Simulation summary

| formula | space group | case | method | remark | result | measured |
|---|---|---|---|---|---|---|
| hexagonal NiMnGe | - | - | LDA | - | calculated bandgap energy 0.00 eV | - |
| NbWP2Br2 | #187 | biaxial ε_∥ = -0.8%, (0001) plane | r²SCAN+rVV10 | - | average DOS within approximately ±0.2 eV of the Fermi level 0.691 states/eV per atom | - |
| Ir2NbVO8 | Pmmm | - | r²SCAN | - | average DOS within approximately ±0.4 eV of the Fermi level 0.370 states/eV per atom; spin polarization ratio near the Fermi energy 26.98 %; largest atomic spin magnetic moment 0.862 μ_B | - |
| niobium titanium sulfide NbTiS4 | #187 | - | LDA | - | average DOS within approximately ±0.2 eV of the Fermi level 0.560 states/eV per atom | - |
| cesium selenide | #194 | under 2 GPa | GW (G0W0@PBEsol) | - | calculated bandgap energy 3.56 eV | - |
| ruthenium platinum sulfide RuPtS4 | #65 | under 6 GPa | GGA-PBEsol | - | volume per atom 16.8 Å3/atom | - |
| titanium tantalum carbide TiTaC2 | #166 | - | MACE-MPA-0 (machine-learned potential) | - | E_form -0.82 eV per atom | - |
| wurtzite mercury telluride | - | - | GGA-PBE | - | polycrystalline shear modulus in the Voigt-Reuss-Hill approximation 14.56 GPa; VRH-averaged elastic modulus E 39.22 GPa; elastic constant C33 68.08 GPa; elastic constant C44 11.47 GPa; v_t (polycrystal) 1.377 km/s; θ_D from elastic constants 140.2 K | HgTe (F-43m): shear modulus 14.7 GPa, Young's modulus 39.4 GPa (290 K, Hill average from single-crystal stiffnesses), Debye temperature 141.5 K |
| ordered PbS0.25Se0.75 | #25 | - | rev-vdW-DF2 | doubtful | hole conductivity effective mass (directional harmonic mean) 0.123 m_e | - |
| scandium lead tantalum oxide ScPb2TaO6 | #38 | biaxial ε_∥ = +4.5%, (100) plane | GGA-PBE | - | electron effective mass 0.49 m_e | - |
| ZnPbSeTe | #160 | in the unit cell of CaZnSeTe | GGA-PBEsol | - | average DOS within approximately ±0.2 eV of the Fermi level 0.120 states/eV per atom | - |
| TiNb intermetallic | #166 | - | GGA-PBE | - | volume per atom 18.0 Å3/atom | - |